{"compound": "C54 titanium digermanide", "experimental value": "volume = 15.97 Å³/atom (diffraction)", "method": "LDA", "volume per atom [Å³ per atom]": 15}
{"compound": "Ga2Se5", "space_group": "I4/m, no. 87", "method": "r2SCAN", "volume per atom [Å³ per atom]": 25}
{"compound": "ramsdellite titanium dioxide", "space_group": "Pnma, no. 62", "experimental value": "volume = 11.43 Å³/atom (diffraction)", "method": "PBEsol", "volume per atom [Å³ per atom]": 11}
{"compound": "MnFe3Au8Zn4", "space_group": "Pm-3m, no. 221", "method": "PBEsol", "volume per atom [Å³ per atom]": 15}
{"compound": "Cu2ZnPbS4", "space_group": "Pmn21, no. 31", "method": "PET-OMAD-S (machine-learned potential)", "volume per atom [Å³ per atom]": 20}
{"compound": "thortveitite-type scandium pyrogermanate", "space_group": "C2/m, no. 12", "method": "SevenNet-l3i5 (machine-learned potential)", "volume per atom [Å³ per atom]": 13}
{"compound": "CuNiZn2Si", "space_group": "P2/m, no. 10", "method": "HSEsol", "volume per atom [Å³ per atom]": 13}
{"compound": "Ti2TaMo2", "space_group": "R-3m, no. 166", "method": "MACE-MPA-0 (machine-learned potential)", "volume per atom [Å³ per atom]": 16}
{"compound": "MgAl2Se4", "space_group": "R-3m, no. 166", "method": "HSE06+D3", "volume per atom [Å³ per atom]": 24}
{"compound": "AlInGa2As4", "space_group": "P-42m, no. 111", "method": "PET-MAD-S 1.6 (machine-learned potential)", "volume per atom [Å³ per atom]": 24}
{"compound": "Sr4SiGeO8", "space_group": "F222, no. 22", "method": "rigid-ion Morse (force field)", "volume per atom [Å³ per atom]": 16}
{"compound": "LuScCl4Br2", "space_group": "C2, no. 5", "method": "r2SCAN+D3(BJ)", "volume per atom [Å³ per atom]": 29}